Calculated properties

HSE06 run on Ca4AuCu (space group I422), -2% biaxial strain in the (001) plane finished: density of states within about 0.2 eV of the Fermi energy = 0.568 states/eV per atom, energy difference ΔE with respect to the unstrained lattice = 4.916 meV per atom, mean in-plane normal stress in the tension-positive convention = -1.506 GPa
AM05 run on Cd5HgSe2Te4 (space group No. 156) (remark: doubtful: it includes the strain energy of another functional's geometry) finished: formation energy = -0.41 eV/atom
r2SCAN+SOC run on Hf2Zr4TiVN4 (space group Imm2) finished: formation energy = -1.29 eV/atom
evGW0@r2SCAN run on KMg4Sb3 (space group R-3m), +1% biaxial strain in the (0001) plane finished: calculated bandgap = 1.47 eV
PBEsol run on AuCdCuGeS3Te (space group No. 1), external pressure of 2 GPa (remark: without LO-TO splitting) finished: highest Γ-point phonon frequency = 366 cm^-1
r2SCANh run on In5Sb3SnTe (space group No. 1) finished: calculated bandgap = 0.39 eV
PBEsol run on HfSnGe2O8 (space group Cm) finished: conduction-band effective mass = 0.35 mₑ
HSE06 run on Na2SrSbF (space group P4/mmm), on the lattice of Na2SrBiF finished: calculated bandgap = 1.42 eV
PET-MAD-S 1.6 (machine-learned potential) run on OS8W3 (space group No. 65) (remark: doubtful: the cell and its end members may not have kept one structure) finished: mixing enthalpy with respect to P6/mmm WO3 and P6/mmm WS3 = 164.6 meV per atom
HSE06+D3 run on Al2Te5 (space group No. 36), ε_biax = +2% in the (001) plane, all other strains zero finished: lowest ω_opt(Γ) (< 0 if imaginary) = -29.02 cm^-1
HSE06 run on Cl4Cs2Yb (space group No. 139) (remark: doubtful) finished: V/N = 37.1 Å3/atom
HSE06 run on AlNbO4 (space group F-43m), on the lattice of GaNbO4 finished: calculated minimum direct energy gap = 6.557 eV
optB86b-vdW run on C4TiV3 (space group No. 25) finished: density of states within about 0.2 eV of the Fermi energy = 0.619 states/eV per atom
MS-B86bl run on Ir2RuW (space group No. 123) finished: formation energy = -0.30 eV/atom
PBEsol run on skutterudite IrSb3, ε_biax = -2.4% in the (111) plane, all other strains zero finished: calculated bandgap = 0.33 eV
WC run on Rb3LuCl6 (space group R-3) finished: calculated bandgap = 5.43 eV
HSE06 run on Rh7V (space group No. 225) finished: density of states within about 0.2 eV of the Fermi energy = 0.812 states/eV per atom
HSE06 run on HfTi3Cu2 (space group P4mm) (remark: doubtful: it includes the strain energy of another functional's geometry) finished: formation energy = -0.09 eV/atom
PBEsol run on 2H-SiC (space group P63mc), +2.25% shear strain between [11-20] and [1-100] finished: lowest ω_opt(Γ) (< 0 if imaginary) = 251.4 cm^-1, average electronic part of the relative permittivity = 7.151, static refractive index n(0) averaged over directions = 2.674; vs experimental value: unstrained SiC (2H, P63mc): refractive index = 2.6686 (at 500 nm); unstrained SiC (P63mc): electronic permittivity = 6.84 (along c, long-wavelength limit of Cauchy fit to measured indices)
v2-sregTM run on B2 AlRh (space group No. 221), uniaxial strain ∥ [110]: -1% finished: calculated bandgap = 0.00 eV
MS-B86bl run on InMg2SnSr (space group No. 107) finished: density of states within about 0.2 eV of the Fermi energy = 0.259 states/eV per atom
PBEsol+D3(BJ) run on AlNO2Zn2 (space group No. 36) finished: formation energy = -1.53 eV/atom
PBEsol run on Mg2SeTe (space group No. 166), external pressure of 2 GPa (remark: doubtful) finished: mean κ_lat (T = 300 K) = 4.103 W/(m·K), in-plane (⊥ c) lattice thermal conductivity at room temperature = 3.976 W/(m·K), phonon thermal conductivity along the c-axis at room temperature = 4.356 W/(m·K), average κL at room temperature (isotopically pure) = 4.184 W/(m·K)
PBEsol run on Ca2Mg3Pd2 (space group No. 12), +2% (001) biaxial strain finished: V/N = 22.7 Å3/atom
SevenNet-l3i5 (machine-learned potential) run on CaClI3Rb2 (space group No. 71) (remark: without LO-TO splitting) finished: highest Γ-point phonon frequency = 251 cm^-1
PET-OMat-S+D3(BJ) (machine-learned potential) run on MgSe6TeZn6 (space group No. 160) finished: B0 = 57 GPa
PET-OMat-S+D3(BJ) (machine-learned potential) run on K2Se4TlV (space group No. 121), uniaxial strain ∥ [001]: +2% finished: V/N = 29.7 Å3/atom
r2SCAN run on Cu3KLi2P2 (space group No. 166) finished: lowest ω_opt(Γ) (< 0 if imaginary) = 84.96 cm^-1
HSE06+D3 run on 1T-HfS2 (space group No. 164), external pressure of 2 GPa (remark: without LO-TO splitting) finished: highest Γ-point phonon frequency = 348 cm^-1; vs experimental value: HfS2 (P-3m1) at ambient pressure: highest zone-centre phonon = 336 cm⁻¹ (single crystal, Raman scattering)
MACE-MPA-0 (machine-learned potential) run on Ge7Si3 (space group No. 160), +1.6% (11-20) biaxial strain finished: lowest ω_opt(Γ) (< 0 if imaginary) = 51.66 cm^-1
MACE-MPA-0 (machine-learned potential) run on Sc2GaP (space group Cmcm) finished: formation energy = -1.05 eV/atom
mBEEF run on Ge2NbSb2Zr (space group No. 99), -3% (001) biaxial strain finished: density of states within about 0.2 eV of the Fermi energy = 0.237 states/eV per atom, energy difference ΔE with respect to the unstrained lattice = 27.68 meV per atom, mean in-plane normal stress in the tension-positive convention = -7.018 GPa